Simulation summary

[HSE] NaGaGeAs2 (R3m), temperature: 300: lattice thermal conductivity along the c axis at room temperature (BTE, HSE06) = 1.36 W/(m K)
[r²SCAN] hexagonal Sc₂SiBSe (P6₃/mmc): mean atomic volume = 15.8 Å3/atom
[r2SCAN-L] cubic RuBe₄Al (F4̄3m): ΔHf = -0.40 eV/atom
[r²SCAN] tetragonal RaBa₄Nb₂O₉ (I4mm): calculated density = 6.74 g/cm3, energy relative to the most stable decomposition products = 12 meV/atom, cohesive energy of the solid = 5.96 eV/atom, total DOS at the Fermi energy = 0.19 per eV per atom
[PBE0] trigonal Ba₃Si₆O₆(CN₂)₃N₄ (P3): ΔHf = -1.60 eV/atom
[r²SCAN] monoclinic Rb₃Ca₂VMo₂O₁₂ (C2/c): calculated density = 3.65 g/cm3, energy relative to the most stable decomposition products = 12 meV/atom, cohesive energy of the solid = 5.43 eV/atom
[r2SCAN+rVV10] hexagonal BaPdO₃ (P6₃/mmc), (101̄1) facet (remark: perhaps lowered by a distortion): surface energy γ = 1.15 J/m²
[Boltzmann equation in r2SCAN+rVV10, with Br's mass set to 35.5] rhombohedral ThOBr₂ (R3m), temperature: 300, mass of: Br, mass: 35.5: r2SCAN Boltzmann-transport lattice thermal conductivity κ_lat at room temperature, averaged over x, y and z, with the mass of one element artificially changed = 7.63 W/(m K), largest principal value of the r2SCAN BTE lattice thermal conductivity tensor at room temperature with the mass of one element artificially altered = 10.52 W/(m K), lattice thermal conductivity along the least conductive direction at room temperature (BTE, r2SCAN, one element's atomic mass modified) = 1.85 W/(m K), r2SCAN-BTE phonon thermal conductivity anisotropy factor (highest/lowest direction) at room temperature after changing the atomic mass of one element = 5.69, orientationally averaged lattice thermal conductivity κl at room temperature with monoisotopic elements and mass substitution on one species (Peierls–Boltzmann equation, r2SCAN) = 7.64 W/(m K), average phonon linewidth-to-frequency ratio at room temperature from the r2SCAN Boltzmann transport equation with the mass of one element modified = 2.80 %
[HSEsol] monoclinic Ir₂SiSb₂Te (P2₁): calculated Eg^dir = 1.38 eV, calculated band gap with SOC = 1.08 eV, calculated density = 10.73 g/cm3, energy relative to the most stable decomposition products = 86 meV/atom
[r²SCAN] rhombohedral ZnGa₆ (R3̄): calculated density = 6.52 g/cm3, cohesive energy of the solid = 2.49 eV/atom, total DOS at the Fermi energy = 0.362 per eV per atom
[r2SCAN+rVV10] tetragonal Ag₅(PO₄)Se (P4/nmm): calculated band-gap energy = 0.57 eV
[rev-vdW-DF2] triclinic ZrMo₆O₂₀ (P1̄): calculated band-gap energy = 1.81 eV
[r²SCAN] tetragonal Hf₂Pt₂InAs (I4̄2d): net magnetization = 0.00 μB per atom
[r²SCAN] cubic InN (indium nitride) (Pa3̄): mean atomic volume = 14.5 Å3/atom [experiment: InN (P63mc): volume = 15.39 Å³/atom (diffraction)]
[r²SCAN] tetragonal Nb₁₁Tc₆H (I4̄m2): net magnetization = 0.00 μB per atom
[r2SCAN+rVV10] tetragonal RbBaP (P4/nmm): calculated Eg^dir = 1.23 eV
[r²SCAN] BeGe2O5 (Pnnm), temperature: 300: r2SCAN BTE lattice thermal conductivity along c at room temperature = 20.86 W/(m K)
[r2SCAN+rVV10] rhombohedral ZnAlBiTe (R3m): net magnetization = 0.00 μB per atom
[Boltzmann equation in r2SCAN, with Al's mass set to 10.8] AlC2P (I-42d), temperature: 300, grain: 20, mass of: Al, mass: 10.8: r2SCAN Boltzmann-transport lattice thermal conductivity κ_lat at room temperature, averaged over x, y and z, with the mass of one element artificially changed = 288.78 W/(m K), largest principal value of the r2SCAN BTE lattice thermal conductivity tensor at room temperature with the mass of one element artificially altered = 306.81 W/(m K), lattice thermal conductivity along the least conductive direction at room temperature (BTE, r2SCAN, one element's atomic mass modified) = 279.77 W/(m K), r2SCAN-BTE phonon thermal conductivity anisotropy factor (highest/lowest direction) at room temperature after changing the atomic mass of one element = 1.10, orientationally averaged lattice thermal conductivity κl at room temperature with monoisotopic elements and mass substitution on one species (Peierls–Boltzmann equation, r2SCAN) = 290.90 W/(m K), average phonon linewidth-to-frequency ratio at room temperature from the r2SCAN Boltzmann transport equation with the mass of one element modified = 0.10 %
[r²SCAN] hexagonal SbAs (antimony arsenide) (P6₃mc): bulk elastic modulus = 24 GPa
[r2SCAN+rVV10] rhombohedral LaY₃Rh₃PtSbTe₃ (R3m): shear modulus G = 45 GPa, Young modulus = 118 GPa
[r²SCAN] Li2Ti3N4 (R-3m): width of the transparency window above the lowest plasmon = 0.00 eV, width of the photon-energy range with indefinite permittivity = 0.67 eV, chroma in the L*a*b* color space = 8, lightness in CIE L*a*b* colour space = 50, redness (a*) = 6, CIE 1976 colour parameter b* = -6
[r2SCAN, harmonic] monoclinic AgBi₃O₆ (P2₁/c): lowest zone-centre optical mode frequency calculated with r2SCAN (negative if imaginary) = 35 cm⁻¹, maximum Γ-point phonon frequency ω_max (r²SCAN, no non-analytic term correction) = 548 cm⁻¹, ω_min at cell-doubling q-points (r2SCAN, negative if imaginary) = 27 cm⁻¹, max. imag. phonon freq. (r2SCAN, listed as negative, 0 if none) = 0 cm⁻¹, phonon cutoff frequency from r2SCAN = 585 cm⁻¹, mode-averaged phonon frequency ω_avg from the r2SCAN meta-GGA = 248 cm⁻¹
[r²SCAN] tetragonal Ta₅Al₃ (P4̄m2), (0 0 1) facet: surface energy γ = 2.21 J/m²
[r²SCAN] LiCu2VS4 (P222), temperature: 300: r2SCAN BTE lattice thermal conductivity along c at room temperature = 8.67 W/(m K)
[HSE] Cs2CuVTe3S (P-1): calculated band-gap energy = 1.52 eV
[Boltzmann equation in PET-MAD, on a structure that the potential relaxed and DFT didn't] tetragonal TaBO₄ (tantalum borate) (I4₁/amd), temperature: 300: mean lattice thermal conductivity κL at room temperature (BTE, machine learning potential) = 40.41 W/(m K), highest principal lattice thermal conductivity at room temperature from the Peierls–Boltzmann equation with a machine-learned force field = 46.46 W/(m K), lowest directional lattice thermal conductivity at room temperature from the Boltzmann transport equation with a machine-learning interatomic potential = 37.39 W/(m K), ratio of largest to smallest principal lattice thermal conductivity at room temperature from the phonon Boltzmann equation with a machine-learnt potential = 1.24, isotopically pure mean κL at room temperature (MLIP, BTE) = 40.56 W/(m K), MLIP-predicted mean relative line width of the phonon modes at room temperature from the Peierls-Boltzmann equation = 0.70 %
[r²SCAN] cubic Ta₃Sn (Pm3̄n): net magnetization = 0.00 μB per atom
[r²SCAN] monoclinic Cs₆Rb₂HfSnO₈ (P2₁), temperature: 300: highest principal lattice thermal conductivity (LTC) at room temperature from an r2SCAN phonon BTE calculation = 0.58 W/(m K), isotope-pure κph at room temperature, averaged over directions (BTE, r2SCAN) = 0.54 W/(m K), four-phonon contribution to the total scattering rate of heat-carrying phonons at room temperature (BTE, r2SCAN) = 19.0 %, κ-weighted median phonon MFP (r2SCAN, BTE, 300 K) = 10.8 nm, lattice thermal conductivity along the a axis at room temperature from the Boltzmann transport equation with r2SCAN = 0.53 W/(m K), r2SCAN lattice thermal conductivity κL in the b direction at room temperature from the phonon Boltzmann equation = 0.52 W/(m K)
[r2SCAN's bands fitted to HSE06's (with spin-orbit coupling)] InGe2SbTe6 (R3), temperature: 600, bands: hse06, carriers: holes, doping: 19: Eg used (HSE06+SOC) = 0.93 eV
[r2SCAN+rVV10] triclinic SnBi₃Sb₆ (P1): spin polarization of the current (negative for minority spin) = 0.00 %, rms Fermi velocity = 8.02 10⁵ m/s, lowest intraband plasma frequency over all polarization directions = 2.77 eV, ρ × λ = 31.9 10⁻¹⁶ Ω m², (ρλ)_min (best transport axis) = 24.9 10⁻¹⁶ Ω m², resistivity–mean free path product along the least favorable axis = 47.0 10⁻¹⁶ Ω m²
[an independent-particle absorption spectrum (r2SCAN+rVV10, shifted to HSE06's gap)] Ag2In2Te3S (C2): calculated absorption onset relative to the band gap = 0.12 eV, birefringence at 589 nm = 0.060, index of refraction at 589 nm = 3.34